First-principles data

HSE12s predicts that Mn₂GeSe₄ (I4̄2m) (uniaxial strain ∥ [001]: -2.4%) has a theoretical smallest direct gap of 2.501 eV, an orientationally averaged effective hole mass (harmonic average) of 1.098 m0 and a highest spin moment of any atom of 4.448 μ_B.
rSCAN predicts that In₃Al₃P₄As₂ (P3m1) (under biaxial strain of +2% in the (0001) plane) has a theoretical smallest direct gap of 1.362 eV.
HSE06 predicts that lanthanum fluoride (P6₃/mmc) (uniaxial strain ∥ [0001]: -2%) has a theoretical smallest direct gap of 9.651 eV and a median energy of optical transitions of 15.06 eV. Experiment gives unstrained LaF3 (P-3c1) a band gap of 9.7 eV.
r2SCAN+D3(BJ) predicts that GaBrF (P1̄) has a theoretical smallest direct gap of 3.124 eV.
HSE06@PBE gives ordered Cd₀.₅Mg₀.₅Se (P3m1) a theoretical smallest direct gap of 2.089 eV.
r2SCANh gives MgSnPBi (I2₁2₁2₁) a theoretical smallest direct gap of 0.665 eV.
HSE06 gives LuZnSbO (P4/nmm) a theoretical smallest direct gap of 1.363 eV.
HSE12 predicts that In4GaB2P7 (Imm2) (+1% biaxial strain in the (010) plane) has a theoretical smallest direct gap of 1.287 eV and a median energy of optical transitions of 5.266 eV.
RS-DDH+SOC gives xenon tetrafluoride (I4/m) (at 4 GPa) a theoretical smallest direct gap of 6.171 eV.
PBEsol gives LiAlSe2 (I-42d) a theoretical smallest direct gap of 2.900 eV. In experiments on LiAlSe2 (Pna21), the band gap is 3.6 eV (powder, optical band gap).
GW (G0W0 from r2SCAN) gives BaPbHgO₂I₂ (Cm) a theoretical smallest direct gap of 3.902 eV.
HSE06 gives Cd₂InSbO₆ (R3) a theoretical smallest direct gap of 2.407 eV and an orientationally averaged effective hole mass (harmonic average) of 2.340 m0.
r²SCAN gives Cd₅Mg₂Te₇ (R3m) (uniaxial strain ∥ [0001]: -2.4%) a theoretical smallest direct gap of 1.472 eV.
HSE06 predicts that In₃Al₃Sb₂As₄ (P3m1) has a theoretical smallest direct gap of 0.831 eV and a median energy of optical transitions of 4.348 eV.
r2SCAN0 predicts that CH₇Ga₃O (P1̄) (-3.6% biaxial (010) strain at constant perpendicular cell length) has a theoretical smallest direct gap of 4.590 eV.
B1WC gives Cs₃KRb₂Se₆ (Imm2) (at the lattice parameters of Cs₃KRb₂S₆) a theoretical smallest direct gap of 2.647 eV.